Calculated properties

tetragonal Al2 Se2 Te1 (I4₁md), at 2 GPa by hybrid DFT (HSE06) => average volume per atom 26.9 Å³ per atom
tetragonal Be1 H2 (I4̄2d), -1.2% uniaxial strain along [100] by BEEF-vdW => average volume per atom 8.6 Å³ per atom [measured: unstrained Be1 H2 (Ibam): volume = 8.09 Å³/atom (diffraction)]